Computed values

formula; space group; system; functional; remark; result; expt.
VAg3; Pm-3m; -; MACE-MPA-0 (machine-learned potential); -; formation energy per atom 0.4 eV/atom; -
ordered K0.5Li0.5NbO3; C2; (001) biaxial strain, ε = +1.6%; HSE06@PBE; -; calculated Eg^dir 5.539 eV; -
CoRu2Cu; P-6m2; -; PET-OMat-S (machine-learned potential); -; mean atomic volume 13 Å^3/atom; -
Cs2NaYCl6; Fm-3m; -; DFT-PBEsol; -; "unit-cell parameter a 10.66 Å; theoretical density 3.240 g cm⁻³; average distance from each atom to its closest neighbor 2.848 Å"; a = 10.732 Å (elpasolite (cubic K2NaAlF6 type), powder X-ray diffraction)
BaCeNCl3; Ima2; (001) biaxial strain, ε = +1.2%; DFT-PBE; -; mean atomic volume 27 Å^3/atom; -
LaGdV2O8; I-4m2; -; DFT-PBE; -; highest spin magnetic moment among all atomic sites 6.845 Bohr magnetons; -
Ni6BGa2; P-62m; -; DFT-PBE; -; "theoretical density 8.438 g cm⁻³; average distance from each atom to its closest neighbor 2.263 Å; unit-cell parameter a 6.421 Å; unit-cell parameter c 2.769 Å; average distance from the Ga site to its 9 nearest neighbors 2.467 Å"; -
ordered Hf0.125Ti0.875Si; Pmmm; uniaxially strained by +1.6% along [010]; PET-MAD-S 1.6 (machine-learned potential); -; mean atomic volume 15 Å^3/atom; -
Hf3Si2; P4/mbm; -; DFT-r2SCAN; -; density of electronic states g(E) within roughly 0.2 eV on either side of the Fermi level 0.611 states/eV per atom; -
ordered Zn0.2Hg0.8S; I-4m2; -; DFT-PBEsol; -; B0 63 GPa; -
Ni3Sn2Bi2; C2/m; (001) biaxial strain, ε = -1.5%; DFT-PBEsol; -; mean atomic volume 19 Å^3/atom; -
BiScO3; I4/mcm; -; DFT-PBE; -; "unit-cell parameter a 5.716 Å; unit-cell parameter c 8.148 Å; theoretical density 7.535 g cm⁻³; average distance from each atom to its closest neighbor 2.155 Å"; -
SmS; Fm-3m; -; DFT-PBEsol; -; mean atomic volume 23 Å^3/atom; volume 23.15 Å³/atom (diffraction)
HfSnSi2O8; I-4m2; shear strain of +3% between the [100] and [001] directions; DFT-PBE; without LO-TO splitting; ω_max(Γ) 975 cm⁻¹; -
ordered In0.5Sc0.5N; Pna21; -; PET-OMAD-S (machine-learned potential); -; "Voigt–Reuss–Hill shear modulus 42.47 GPa; VRH-averaged elastic modulus E 115.5 GPa; relative total energy (P3m1 phase taken as zero) -1.74 meV/atom; Hill-averaged Poisson ratio 0.359; polycrystalline P-wave velocity 6.057 km/s; vt (polycrystal) 2.838 km/s"; -
RbNaO; P4/nmm; -; DFT-r2SCAN; -; electron effective mass m* 0.42 mₑ; -
NiAs-type CrSb; P63/mmc; +3.6% biaxial strain in (10-10), no Poisson relaxation; PET-OMat-S (machine-learned potential); -; "E_strained − E_unstrained 26.48 meV/atom; mean biaxial stress (tension positive) 5.116 GPa"; -
AuCuIn2Sn4; P-3m1; (10-10) biaxial strain, ε = -2.4%; DFT-r2SCAN; -; "unit-cell parameter c 11.43 Å; theoretical density 8.187 g cm⁻³; average distance from each atom to its closest neighbor 2.775 Å; minimum first-shell distance around Au 2.822 Å; d_max from Au to its first coordination shell 2.957 Å; (10-10) out-of-plane strain 2.718 %"; -
Fe3Tl3Ge2O7; P-1; -; PBE+U; -; mean atomic volume 23 Å^3/atom; -
zinc-blende SiGe; F-43m; at 4 GPa; DFT (LDA); -; mean atomic volume 20 Å^3/atom; -
TiGeO4; Cmmm; +2% biaxial strain in (100), no Poisson relaxation; GW (G0W0 from PBEsol); -; calculated Eg^dir 2.596 eV; -
GeSb2Te4; R-3m; uniaxially strained by -0.75% along [1-100]; MACE-MPA-0 (machine-learned potential); -; "E_strained − E_unstrained 0.152 meV/atom; uniaxial stress (tension positive) -0.216 GPa"; -
ScAlO3; R32; uniaxially strained by -1% along [0001]; DFT-PBEsol; -; electron effective mass m* 1.81 mₑ; -
Ga3NPSb; P3m1; -; DFT-PBEsol; -; "theoretical density 5.327 g cm⁻³; average distance from each atom to its closest neighbor 2.204 Å; unit-cell parameter a 3.754 Å; unit-cell parameter c 9.604 Å; mean first-shell distance at the Ga site 2.235 Å"; -